{"formula": "Al2O3", "sg": "Pna21", "case": "-1.2% biaxial strain in the (010) plane", "xc": "PET-OMat-S (machine-learned potential)", "mean atomic volume [Å3/atom]": 9.1, "measured": "unstrained Al2O3 (Pna21): volume = 8.97 Å³/atom (diffraction)"}
{"formula": "RbAu2Br3", "sg": "Cmcm", "xc": "PET-OMAD-S (machine-learned potential)", "formation enthalpy [eV/atom]": -0.60}
{"formula": "orthorhombic lithium metatantalate", "sg": "#63", "xc": "DFT-PBEsol", "remark": "without LO-TO splitting", "ω_max(Γ) [cm^-1]": 878}
{"formula": "rhombohedral YInAl2O6", "sg": "#155", "case": "-3% biaxial strain in the (0001) plane", "xc": "DFT (LDA)", "calculated Eg^dir [eV]": 2.516}